Calculated properties

1. rhombohedral HfSiC$_{2}$ (R3m), (11-20) slab, 8.3 Å thick: r2SCAN meta-GGA CBM depth below vacuum 2.9 eV
2. Ge$_{3}$H, isolated sheet, Br substitution at the outermost H sites: r2SCAN meta-GGA CBM depth below vacuum 5.4 eV
3. orthorhombic ordered Sc$_{0.8}$Al$_{0.2}$N (Immm), (0 1 0) slab, 4.4 Å thick: r2SCAN meta-GGA CBM depth below vacuum 2.4 eV
4. β-cristobalite silica (I-42d), (1 1 0) slab, 7.1 Å thick: DFT (PBEsol) CBM depth below vacuum 4.5 eV; vs experiment: SiO2 (amorphous): electron affinity 0.9 eV (298 K)
5. monoclinic GeSi$_{2}$N$_{4}$ (P2$_{1}$/m), (0 1 0) slab, 5.9 Å thick: DFT (PBEsol) CBM depth below vacuum 4.6 eV
6. monoclinic zinc metasilicate (C2/m), (1 0 0) slab, 14.9 Å thick: DFT (PBE) CBM depth below vacuum 5.0 eV
7. hexagonal germania, (0001) slab, 9.5 Å thick: SCAN CBM depth below vacuum 4.6 eV
8. rhombohedral GaAlPSb (R3m), (11-20) slab, 8.2 Å thick: DFT (PBE) CBM depth below vacuum 3.9 eV
9. orthorhombic YScInN$_{3}$ (Imm2), (0 1 0) slab, 7.1 Å thick: DFT (PBE) CBM depth below vacuum 2.7 eV
10. 2H-silicon carbide, (10-10) slab, 10.7 Å film with H-terminated surfaces: DFT-LDA CBM depth below vacuum 2.5 eV
11. rhombohedral scandium(III) telluride (R-3m), isolated sheet, 2L: DFT-LDA CBM depth below vacuum 5.1 eV
12. rhombohedral Li$_{4}$NCl (R-3m), (11-20) slab, 7.2 Å thick: revPBE CBM depth below vacuum 1.6 eV
13. trigonal Si$_{2}$CGe (P3m1), (11-20) slab, 6.9 Å thick: PW91 CBM depth below vacuum 4.3 eV
14. wurtzite GaN (P63mc), (10-10) surface, 5.6 Å film: DFT (PBE) CBM depth below vacuum 3.9 eV; vs experiment: electron affinity 4.06 eV ((10-10) face, scanning tunnelling spectroscopy in vacuum)
15. Ge2SiP3 (Cm), sheet, 2 layers: r²SCAN+rVV10 CBM depth below vacuum 4.1 eV
16. rhombohedral GeSb$_{2}$STe$_{3}$ (R3m), isolated sheet, thickness 1 layer: rev-vdW-DF2 (remark: doubtful) CBM depth below vacuum 4.7 eV
17. CaPbTe$_{2}$, (11-20) surface slab, thickness ≈ 9 Å, indexed as {110} in the underlying cubic cell, Se substituted for the outermost Te: HSE06@PBE CBM depth below vacuum 2.8 eV
18. magnesium metagermanate ilmenite, (11-20) slab, 5.0 Å thick: DFT (PBEsol) CBM depth below vacuum 4.2 eV
19. gallium arsenide, (1 1 0) slab, 4.0 Å thick: HSE03 CBM depth below vacuum 3.5 eV; vs experiment: electron affinity 4.07 eV (single crystal, (110) face, photoelectric threshold minus gap)
20. cubic tin diselenide (Fd-3m), (0 0 1) slab, 11.1 Å thick: HSE06@PBE CBM depth below vacuum 5.3 eV; vs experiment: SnSe2 (P-3m1): electron affinity 5.18 eV (n-type)
21. tetragonal LiPN$_{2}$ (I-42d), (1 1 0) slab, 4.8 Å thick: HSE06@PBE CBM depth below vacuum 2.3 eV
22. MnZnBr4 (P2/m), sheet, 2 layers: DFT-LDA CBM depth below vacuum 4.9 eV
23. cubic Cu$_{4}$OSe (P-43m), (1 1 0) slab, 6.6 Å thick: r²SCAN+rVV10 CBM depth below vacuum 4.6 eV
24. HfO2 (P42/nmc), (100) surface, 3.6 Å film: DFT (PBEsol) CBM depth below vacuum 2.3 eV; vs experiment: HfO2 (phase not stated): electron affinity 2.7 eV
25. trigonal BaCa$_{2}$S$_{3}$ (P-3m1), (11-20) slab, 6.2 Å thick: HSE06@PBE CBM depth below vacuum 2.0 eV
26. trigonal WSSe (P-3m1), isolated sheet, thickness 1 layer: DFT-LDA (remark: doubtful) CBM depth below vacuum 3.9 eV
27. Tl2O (R-3m), sheet, 4 layers: rev-vdW-DF2 CBM depth below vacuum 4.2 eV
28. monoclinic ordered In$_{0.5}$Sc$_{0.5}$N (Cm), (0 1 0) slab, 7.1 Å thick: DFT (PBEsol) CBM depth below vacuum 3.2 eV
29. monoclinic ScCu$_{2}$InO$_{4}$ (C2/m), (0 1 0) slab, 4.9 Å thick: HSEsol CBM depth below vacuum 3.3 eV
30. monoclinic InSc$_{2}$BN$_{4}$ (Cm), (0 1 0) slab, 8.6 Å thick: r2SCAN meta-GGA (remark: doubtful: the cells may differ in a second way, such as a distortion that only some of them made, so their differences needn't come from the stated change) CBM depth below vacuum 3.1 eV
31. HgZnTe2 (R3m), (11-20) surface, 4.4 Å film: HSE06 hybrid DFT CBM depth below vacuum 3.2 eV
32. monoclinic Ga$_{2}$AlAs$_{2}$Sb (Cm), (0 1 0) slab, 8.4 Å thick: DFT-LDA CBM depth below vacuum 4.1 eV